Computed values

r2SCAN predicts that TiCr<sub>2</sub>In (No. 131) has a V/N of 17 Å³ per atom. r2SCAN predicts that YMn₂AlGe (I4mm) has a V/N of 18 Å³ per atom. r2SCAN gives half-Heusler MnNiAs a magnetization M of 1.3 μ_B/atom. r2SCAN predicts that ZrSnS<sub>3</sub> (No. 62) has a V/N of 25 Å³ per atom. In the lab, it shows a volume of 23.63 Å³/atom (295 K, diffraction). r2SCAN gives Ba<sub>2</sub>Ag(PO<sub>4</sub>)<sub>2</sub> (No. 14) a crystal density of 4.64 g/cc, an energy relative to competing phases of 88 meV atom⁻¹ and an atomisation energy per atom of 5.30 eV/atom. r2SCAN gives YGa<sub>3</sub>O<sub>6</sub> (No. 13) a theoretical lowest direct bandgap of 3.34 eV. r²SCAN+U predicts that Bi<sub>10</sub>Fe<sub>8</sub>O<sub>27</sub> (No. 8) has a maximum magnetic moment on an individual atom of 3.79 Bohr magnetons, a μ<sub>0M</sub> of 0.00 T and an energetic preference for ferromagnetism over the lowest-lying alternative ordering of -131 meV per magnetic atom. PBEsol gives orthorhombic dicobalt phosphide a G of 91 GPa and a Young's modulus of elasticity of 244 GPa. r²SCAN+rVV10 gives ZnGeSiO5 (C2/c) a V/N of 11 Å³ per atom. r²SCAN+rVV10 gives LaCu<sub>3</sub>Sb<sub>2</sub> (No. 63) an enthalpy of formation of -0.4 eV/atom. r²SCAN+U gives Sr<sub>3</sub>VO<sub>5</sub> (No. 140) a V/N of 14 Å³ per atom. r2SCAN gives the (0001) surface of Ba6MgF14 (R-3) a γ<sub>surf</sub> of 0.3 J/m2.